Calculated properties

compound; symmetry; system; theory; remark; result; lab value
HfMoS4; Cm; -; r2SCAN+D3(BJ); -; avg. NN distance at the Hf site (6 neighbors) 2.521 angstrom; -
WMoSi4; P4/mmm; +2% uniaxial strain along [110]; PBEsol; -; "length of lattice vector a 3.227 angstrom; cell parameter along the c axis 7.798 angstrom; D_calc 8.021 g/cm^3; average nearest-neighbor distance 2.583 angstrom; shortest Si–X distance (X in the first shell) 2.564 angstrom; longest Si–X distance (X = first-shell neighbor) 2.659 angstrom"; -
AlGaO3; R32; -; r²SCAN; -; computed direct gap Eg,dir 4.588 eV; AlGaO3 (alloy, R-3c): band gap 6.45 eV (film, XPS energy-loss onset)
InSbSe3; R3m; -; PBE+D3(BJ); -; ΔEf -0.39 eV atom⁻¹; -
HfSnTe4; -; 2D sheet; PW91; doubtful; density of states N(E) averaged over approximately EF ± 0.2 eV 0.322 states/eV per atom; -
LuYAl2O6; Fm-3m; at 8 GPa; rev-vdW-DF2; -; computed electronic band gap 2.96 eV; -
YScInN3; Imm2; -; LDA (VWN); doubtful: it includes the strain energy of another functional's geometry; energy per atom referenced to the C2/m-ordered phase with 71% unlike pairs -14.77 meV atom⁻¹; -
LuFe4B; P6/mmm; -; PBE; -; maximum site-projected spin moment 2.460 μ_B; -
Al2PSb; R3m; +2% biaxial strain in the (0001) plane; HSE06@PBE; -; computed electronic band gap 0.93 eV; -
MnAl2O4 spinel; Fd-3m; -; rigid-ion Morse (force field); not the ground state; V/N 9.8 A^3/atom; -
MnPSe3; C2/m; -; rev-vdW-DF2; -; mean radius of the first coordination shell around the selenium site 2.226 angstrom; -
Cs2ZrBr3I3; R3m; -; WC; -; computed electronic band gap 1.94 eV; -
SrCd2As2; P-3m1; -; PET-MAD-S 1.6 (machine-learned potential); -; V/N 25.8 A^3/atom; -
Cd3Al2O6; R3m; -; MACE-MPA-0 (machine-learned potential); -; ΔEf -1.87 eV atom⁻¹; -
Zn2InAl3O8; R-3m; -; BLYP; -; orientationally averaged effective hole mass (harmonic average) 1.808 m_0; -
PtAuIn2Ge2; R-3m; -; PBE; -; ΔEf -0.22 eV atom⁻¹; -
La2HfN2Te2; P-6m2; -; MACE-MPA-0 (machine-learned potential); without LO-TO splitting; highest Γ-point phonon frequency 479 cm^-1; -
HfSnO4; Cmmm; +4.5% shear strain between [010] and [001]; LDA; -; computed electronic band gap 2.21 eV; -
BeMnPCl; Cm; -; LDA; -; magnetic moment 0.00 μB per atom; -
B2 RuAl; Pm-3m; -; r2SCAN+SOC; -; "density of states N(E) averaged over approximately EF ± 0.2 eV 0.749 states/eV per atom; ⟨vF⟩ 5.725 10⁵ m/s"; -
Ba2FeSnO6; P4/mmm; -0.75% uniaxial strain along [001]; PBEsol; doubtful; "density of states N(E) averaged over approximately EF ± 0.2 eV 0.101 states/eV per atom; spin polarization ratio near the Fermi energy 4.14 %"; -
PdNiSi; P3m1; -; PBE; -; "D_calc 7.954 g/cm^3; average nearest-neighbor distance 2.342 angstrom; length of lattice vector a 3.912 angstrom; cell parameter along the c axis 6.085 angstrom; avg. NN distance at the Pd site (10 neighbors) 2.660 angstrom"; -
In2AlP3; P3m1; -; HSE06; -; computed direct gap Eg,dir 2.099 eV; -
LiCuSi2; Cmcm; -; LDA; -; density of states N(E) averaged over approximately EF ± 0.2 eV 0.189 states/eV per atom; -
VNbSe4; Cmmm; -; PBE; doubtful: it includes the strain energy of another functional's geometry; ΔEf -0.58 eV atom⁻¹; -
Pb2SnTiO6; R3m; -; GW (G₀W₀@PBEsol); -; computed direct gap Eg,dir 3.731 eV; -
CaMgAsCl; Pmm2; -; r²SCAN; doubtful: the gap is so narrow that the bands may be inverted; orientationally averaged effective hole mass (harmonic average) 0.293 m_0; -
galena (lead sulfide); Fm-3m; +1% biaxial strain in the (001) plane, other dimensions held; GW (G₀W₀@PBE); -; computed electronic band gap 0.88 eV; unstrained PbS (cubic, Fm-3m): band gap 0.41 eV (298 K)
Mn2AgZn; P4/mmm; -; PBEsol; -; ΔEf 0.21 eV atom⁻¹; -
TiW6; Fmmm; -; PBEsol; -; V/N 15.7 A^3/atom; -
stannite Cu2HgGeS4; I-42m; +2.25% biaxial strain in the (001) plane, other dimensions held; PBEsol; -; "ΔE vs. the undeformed cell 10.10 meV atom⁻¹; mean in-plane stress σ∥ (positive = tensile) 3.522 GPa"; -
Ti2PdNiSi2; P21/m; -; PBE; -; "D_calc 6.231 g/cm^3; average nearest-neighbor distance 2.426 angstrom; length of lattice vector a 6.269 angstrom; b lattice parameter 3.724 angstrom; cell parameter along the c axis 7.238 angstrom; conventional unit cell angle β 90.78 deg"; -